DFT results

HSE predicts that PtCu15 [P-6m2] has a volume of 12.3 Å³/atom.
MACE-MPA-0 (machine-learned potential) gives MgLaYAl [P4_2/mmc] a volume of 27.1 Å³/atom.
rVV10 predicts that C6H6N4O2 [P-1] (at 6 GPa) (remark: doubtful: the cell isn't fully relaxed) has a volume of 7.7 Å³/atom. Experiment gives C6H6N4O2 (P-1) at ambient pressure a volume of 9.31 Å³/atom (153 K, diffraction).
HSE gives Y2Co5P2 [P4/mmm] (remark: doubtful: it relaxed to a cell whose proportions differ from the given one's by over 8%) a volume of 15.3 Å³/atom.
vdW-DF-cx gives BaIr2B2 [I4/mmm] a volume of 17.3 Å³/atom.
r²SCAN predicts that Cu2CdGeSeS3 [P1] (P1 order with 67% unlike pairs) has a volume of 20.7 Å³/atom.
r²SCAN gives ScVTa2O8 [P2] a volume of 11.4 Å³/atom.
r²SCAN+D3(BJ) predicts that Ag8CuSn3 [P3m1] (at 0.5 GPa) has a volume of 18.8 Å³/atom.
SevenNet-0 (machine-learned potential) gives Sr2Mn4Si3Ge [Amm2] (at 2 GPa) a volume of 17.5 Å³/atom.
PET-OMAD-S (machine-learned potential) gives HfV2C2 [C2/m] (C2/m order) a volume of 11.6 Å³/atom.
r²SCAN predicts that PtSe2 [Pnnm] has a volume of 21.0 Å³/atom. As measured, PtSe2 (P-3m1) has a volume of 20.18 Å³/atom (diffraction).
MS0 predicts that NpCl3 [P6_3/m] (+1% uniaxial strain along [0001]) has a volume of 25.1 Å³/atom. As measured, unstrained NpCl3 (P63/m) has a volume of 25.36 Å³/atom (diffraction).
GGA-PBEsol gives CaCoIn [Pnma] (at 0.5 GPa) a volume of 19.9 Å³/atom.
GGA-PBEsol predicts that Rb3ClBr2 [P-3m1] has a volume of 38.3 Å³/atom.
MACE-MPA-0 (machine-learned potential) predicts that La6In2C [Fm-3m] (at 6 GPa) has a volume of 26.5 Å³/atom.
SOGGA11 gives Ag8Pb [I4/mmm] a volume of 19.7 Å³/atom.